- ZrSiS (P4/nmm): GGA-PBEsol (remark: without LO-TO splitting) highest-frequency Γ mode without LO–TO splitting 365 1/cm [observed: highest zone-centre phonon 347 cm⁻¹ (tetragonal PbFCl-type, single crystal, 300 K, Raman spectroscopy)]
- HgZnSSe (R3m, rhombohedral): DFT-LDA (remark: without LO-TO splitting) highest-frequency Γ mode without LO–TO splitting 310 1/cm
- AuVO$_3$ (R$\bar{3}$, rhombohedral): GGA-PBEsol (remark: without LO-TO splitting) highest-frequency Γ mode without LO–TO splitting 746 1/cm
- NaCaP (F$\bar{4}$3m, cubic): PET-MAD-S 1.6 (machine-learned potential) (remark: without LO-TO splitting) highest-frequency Γ mode without LO–TO splitting 239 1/cm
- CaZnSeTe (R3m, rhombohedral): AM05 (remark: without LO-TO splitting) highest-frequency Γ mode without LO–TO splitting 246 1/cm
- Ni$_4$AgCu (Amm2, orthorhombic): GGA-PBEsol (remark: without LO-TO splitting) highest-frequency Γ mode without LO–TO splitting 274 1/cm
- TiTaRu2Al4 (P4mm): PET-OMat-S (machine-learned potential) (remark: without LO-TO splitting) highest-frequency Γ mode without LO–TO splitting 308 1/cm
- GaB$_2$P$_2$Sb (P3m1, trigonal): PET-OMAD-S (machine-learned potential) (remark: without LO-TO splitting) highest-frequency Γ mode without LO–TO splitting 718 1/cm
- Cs$_2$HI (P4/mbm, tetragonal), -0.5% biaxial strain parallel to (001): PET-OMAD-S+D3(BJ) (machine-learned potential) (remark: without LO-TO splitting) highest-frequency Γ mode without LO–TO splitting 664 1/cm
- SrMoSe3 (Pm-3m): GGA-PBEsol (remark: without LO-TO splitting) highest-frequency Γ mode without LO–TO splitting 242 1/cm
- Fr$_3$HI$_2$ (P$\bar{3}$m1, trigonal): HSEsol (remark: without LO-TO splitting) highest-frequency Γ mode without LO–TO splitting 497 1/cm
- Lu$_4$AlSiNO$_8$ (P2$_1$/c, monoclinic): MACE-MPA-0 (machine-learned potential) (remark: without LO-TO splitting) highest-frequency Γ mode without LO–TO splitting 1012 1/cm
- C$_{18}$H$_{10}$Cl$_2$O$_2$S$_2$ (P$\bar{1}$, triclinic), uniaxial [100] strain of -3.6%, laterally clamped: rVV10 (remark: without LO-TO splitting) highest-frequency Γ mode without LO–TO splitting 3136 1/cm
- FePd$_3$ (I4/mmm, tetragonal): r2SCAN meta-GGA (remark: without LO-TO splitting) highest-frequency Γ mode without LO–TO splitting 218 1/cm
- KRbCd2Co2Cl12 (C2): PET-OMat-S (machine-learned potential) (remark: without LO-TO splitting) highest-frequency Γ mode without LO–TO splitting 324 1/cm
- trigonal NaSrRhF6 (P312, no. 149): PET-MAD-S 1.6 (machine-learned potential) (remark: without LO-TO splitting) highest-frequency Γ mode without LO–TO splitting 524 1/cm